Computed values

Task: estimate the r²SCAN result for substitutional Pb on the Al site (Pb_Al) in trigonal InAlB4N6 (space group P3m1) (1 in every 4 substituted).
Answer: a 2.821 Å, c lattice constant 14.49 Å, ⟨d⟩ from the doped site to its 4 NNs 2.053 Å and relative change in volume per atom 3.409 %

Q: What does MS-PBEl give for a neutral W-site vacancy (V_W) (site 1 of 2) in orthorhombic TiNbW2N4 (space group Pmm2) (32 atoms per supercell)?
A: The N(E) within ~0.4 eV of EF is 0.298 states/eV per atom.

Q: What does PET-OMat-S (machine-learned potential) give for substitutional Al on the Si site (Al_Si) in tetragonal ZnIn6SiN8 (space group P-42m) (1 in every 4 substituted)?
A: The substitution energy is 0.2 eV.

Task: estimate the r2SCAN+rVV10 result for substitutional Mn on the S site (Mn_S) (site 1 of 3) in monoclinic titanium trisulphide (space group P21/m) (1 in every 24 substituted).
Answer: total spin magnetic moment of the cell 3.014 Bohr magnetons and largest atomic spin magnetic moment 3.924 Bohr magnetons

Task: estimate the optB88-vdW result for an atomically thin sheet of Hf2TaSSe5 (remark: doubtful).
Answer: N(E) within ~0.4 eV of EF 0.395 states/eV per atom

Q: What does revPBE0 give for In substituting for Cu in CuBS2 (space group I-42d) (1 in 10)?
A: The calculated width of the largest electronic gap close to EF is 1.532 eV and the calculated energy of the lowest unoccupied state relative to the highest occupied state is 1.514 eV.
In experiments on undoped CuBS2 (I-42d), the band gap is 3.61 eV (powder, UV-Vis diffuse reflectance).

Task: estimate the r²SCAN result for monoclinic Ge3Si4C3 (space group Cm).
Answer: N(E) within ~0.4 eV of EF 0.119 states/eV per atom

Task: estimate the GGA-PBEsol result for orthorhombic YAuAgIn (space group Imm2).
Answer: cell volume per atom 20 A^3/atom